Compound & Symmetry & Case & measured & Method & Result \\
\hline
Ga9Rh3Sc2 & C2/c, #15 & - & - & r2SCAN meta-GGA & net spin moment 0.00 μB per atom \\
CuO2Zn & Pna21, #33 & - & - & r²SCAN+U & mass density 5.87 g/cm^3; energy relative to competing phases 149 meV per atom \\
CuIn2O4 & Imma & - & - & r²SCAN+U & mass density 6.68 g/cm^3; energy relative to competing phases 93 meV per atom \\
NbO3Sn & C2/c, #15 & - & - & r²SCAN+rVV10 & mass density 5.96 g/cm^3; energy relative to competing phases 117 meV per atom; cohesive energy (E_coh) 6.01 eV per atom; density of states at the Fermi level 0.09 per eV per atom \\
Zn8Se7S & F-43m & - & - & HSE06 hybrid DFT & computed energy band gap 2.39 eV \\
Ge3La2Li2 & Cmcm, #63 & - & - & r2SCAN meta-GGA & ΔHf -0.82 eV per atom \\
MoO5Zn3 & P1, #1 & - & - & r2SCAN meta-GGA & ΔHf -1.73 eV per atom \\
O6SnTiY2 & P21/m, #11 & - & - & r²SCAN+rVV10 & cell volume per atom 13.9 Å^3/atom \\
LiFe5O8 & P4332 & - & - & r²SCAN linear response & linear-response Curie–Weiss temperature ΘCW -1312 K; mean-field Curie temperature from linear-response theory 1276 K; Dsw (linear response) 1191 meV Å² \\
(11-23)-oriented BaNbO6RuSr surface & P63/mmc, #194 & - & - & r2SCAN meta-GGA & γ_surf 1.43 J m⁻² \\
Co3Ga2Mn & Cmmm, #65 & - & - & r2SCAN meta-GGA & bulk elastic modulus 169 GPa \\
LaCoC & P42/mmc & (100) surface, no spin & - & DFT (PBEsol) & γ_surf 1.55 J m⁻² \\
YMo2N3 & Cmcm & - & - & r2SCAN meta-GGA & mass density 7.09 g/cm^3; energy relative to competing phases 354 meV per atom; cohesive energy (E_coh) 5.66 eV per atom; density of states at the Fermi level 0.34 per eV per atom \\
LiS4TiV2 & P-3m1, #164 & - & - & r2SCAN meta-GGA & ΔHf -1.43 eV per atom \\
CoMn2Zn & Fm-3m, #225 & - & - & r2SCAN meta-GGA & ΔHf -0.14 eV per atom \\
CCo & Cmcm, #63 & - & - & r²SCAN+rVV10 & net spin moment 0.00 μB per atom \\
Nb3Ru & P4/mmm, #123 & - & - & r2SCAN meta-GGA & bulk elastic modulus 216 GPa \\
CoNi4Zr & F-43m, #216 & - & - & r2SCAN meta-GGA & mass density 8.61 g/cm^3; energy relative to competing phases 29 meV per atom; cohesive energy (E_coh) 5.12 eV per atom; density of states at the Fermi level 0.62 per eV per atom \\
GeSe & Cmcm, #63 & - & GeSe (Pnma): volume 22.91 Å³/atom (diffraction) & r²SCAN+rVV10 & cell volume per atom 26.2 Å^3/atom \\
Co4Ga & I4/m, #87 & - & - & r2SCAN meta-GGA & computed energy band gap 0.00 eV \\
BrNZr & Pmmn, #59 & - & - & r²SCAN+rVV10 & computed energy band gap 2.21 eV \\
Zn2HfGeO6 & C2/m & - & - & HSE06 hybrid DFT & computed energy band gap 3.85 eV \\
BiMgNi2 & P3, #143 & NM calculation & - & r²SCAN+rVV10 & mass density 8.48 g/cm^3; cohesive energy (E_coh) 3.64 eV per atom; density of states at the Fermi level 1.068 per eV per atom \\
GaLa2Si & P21/m, #11 & - & - & r2SCAN meta-GGA & cell volume per atom 27.0 Å^3/atom \\